Calculated properties

Task: estimate the PBE+U result for Fe23Y3Gd3 [R3m, #160].
Answer: largest single-site spin moment (m_max) 7.140 μ_B

Q: What does r2SCAN give for BiVTe4 [P-6m2]?
A: The density of electronic states g(E) within roughly 0.2 eV on either side of the Fermi level is 0.461 states/eV per atom, the spin polarisation near the Fermi level is 20.76 % and the largest single-site spin moment (m_max) is 1.342 μ_B.

Task: estimate the PBE+D3(BJ) result for InAl3N3As [P3m1] (+3% biaxial strain in the (0001) plane).
Answer: density of electronic states g(E) within roughly 0.2 eV on either side of the Fermi level 0.113 states/eV per atom

Q: What does PBE give for Au8O3S [P-42m]?
A: The me* is 0.61 mₑ.

Q: What does PBE give for Sn2Rb2O5 [P4/mmm, #123]?
A: The a is 4.032 angstrom, the lattice constant c is 9.314 angstrom, the density is 5.355 g cm⁻³, the mean nearest-neighbor separation is 2.240 angstrom, the shortest Sn nearest-neighbour distance is 2.026 angstrom and the maximum first-shell Sn–neighbour separation r_max is 2.064 angstrom.

Task: estimate the r2SCAN result for Al2Ga6P7As [P3m1, #156] ((0001) in-plane biaxial strain of +2.25%, no out-of-plane cell relaxation).
Answer: me* 0.19 mₑ

Q: What does LDA give for Zn7S6Se [Imm2, #44] (biaxially strained by -1.5% in the (001) plane)?
A: The hole effective mass mh* harmonically averaged over directions is 0.410 mₑ, the E_strained − E_unstrained is 2.446 meV/atom and the mean in-plane normal stress in the tension-positive convention is -1.400 GPa.

Q: What does PBE give for VTiTa2C4 [P2/m, #10] (biaxially strained by +1% in the (001) plane)?
A: The density of electronic states g(E) within roughly 0.2 eV on either side of the Fermi level is 0.419 states/eV per atom, the E_strained − E_unstrained is 4.000 meV/atom and the mean in-plane normal stress in the tension-positive convention is 5.993 GPa.

Q: What does PBE give for ZrTaCSi [R3m] (at 9 GPa)?
A: The relative volume variation is -4.600 %.

Task: estimate the GFN1-xTB (tight binding) result for Al2PAs [R3m, #160] (biaxially strained by -1.2% in the (0001) plane).
Answer: E_strained − E_unstrained 2.930 meV/atom and mean in-plane normal stress in the tension-positive convention -1.857 GPa

Task: estimate the PBE result for VNb3C2 [P3m1, #156] ([1-100], [11-20] shear strain component = +4.5%).
Answer: mean nearest-neighbor separation 2.115 angstrom, shortest Nb nearest-neighbour distance 2.152 angstrom and maximum first-shell Nb–neighbour separation r_max 2.225 angstrom

Task: estimate the rev-vdW-DF2 result for Sn4SSe3 [Pm] (+1% uniaxial strain along [001]).
Answer: maximum first-shell Sn–neighbour separation r_max 2.824 angstrom and mean ε_trans -0.178 %

Q: What does optB88-vdW give for ZnSiN2 [R-3m, #166]?
A: The ΔEf is -0.6 eV/atom.

Task: estimate the rev-vdW-DF2 result for Mo3WSe8 [Pmm2, #25] (biaxially strained by +0.75% in the (010) plane).
Answer: average volume per atom 21 Å³/atom

Q: What does PET-OMAD-S+D3(BJ) (machine-learned potential) give for PbBrI [F-43m, #216] (at a pressure of 4 GPa)?
A: The lowest zone-center optical phonon frequency (negative if imaginary) is 81.78 cm^-1.

Task: estimate the CHGNet 0.3.0 (machine-learned potential) result for Ni3Fe [I4/mmm].
Answer: average volume per atom 11 Å³/atom
Measurements on Ni3Fe (Pm-3m) find a volume of 11.14 Å³/atom (diffraction).

Q: What does PBE give for AlInLi2 [Fm-3m, #225] (constrained to the Li2AgAl lattice) (remark: doubtful)?
A: The density of electronic states g(E) within roughly 0.2 eV on either side of the Fermi level is 0.277 states/eV per atom and the average Fermi velocity is 11.15 10⁵ m/s.

Q: What does PBE+D3(BJ) give for Pt2TeSe3 [P2/m, #10] (biaxially strained by +2% in the (001) plane)?
A: The E_strained − E_unstrained is 9.159 meV/atom and the mean in-plane normal stress in the tension-positive convention is 3.497 GPa.

Q: What does PBEsol give for HfGeO4 [Pc]?
A: The density is 8.426 g cm⁻³, the mean nearest-neighbor separation is 1.868 angstrom, the a is 4.835 angstrom, the b-axis length is 4.899 angstrom, the lattice constant c is 5.276 angstrom and the interaxial angle β in the conventional cell is 96.32 °.

Task: estimate the PBEsol result for ZrHf3C4 [P4/mmm, #123] (remark: without LO-TO splitting).
Answer: top zone-centre optical mode 623 cm^-1

Q: What does r2SCAN give for AlNi2Ti [Fm-3m, #225]?
A: The average volume per atom is 13 Å³/atom.

Q: What does HSE06@PBE give for NbTaO5 [Pmn21, #31]?
A: The calculated lowest direct bandgap is 4.567 eV.

Task: estimate the PET-OMAD-S (machine-learned potential) result for CuSbS2 [R-3m, #166].
Answer: lowest zone-center optical phonon frequency (negative if imaginary) 51.37 cm^-1

Task: estimate the r2SCAN result for a 2D sheet of TaTe2 (strained +4.5% along both in-plane axes) (remark: without LO-TO splitting).
Answer: top zone-centre optical mode 185 cm^-1